Computed values

Q: What does optB88-vdW give for B2 TiRu?
A: The ΔHf is -0.8 eV/atom.
In experiments on it, the formation enthalpy is -154 kJ/mol, or -0.798 eV per atom (by calorimetry).

Task: estimate the GGA-PBE result for SiGe2C (P-6m2, hexagonal).
Answer: ΔHf 0.2 eV/atom

Q: What does r²SCAN give for cadmium metasilicate (CdSiO3) (Cm, monoclinic) (remark: doubtful: it includes the strain energy of another functional's geometry)?
A: The ΔHf is -2.0 eV/atom.
Measurements on CdSiO3 (phase not stated) find a formation enthalpy of -283.9 kcal/mol (298 K).

Q: What does GGA-PBEsol give for NiHfF6 (nickel hafnium fluoride) (Fm-3m, cubic) (remark: doubtful: it includes the strain energy of another functional's geometry)?
A: The ΔHf is -2.9 eV/atom.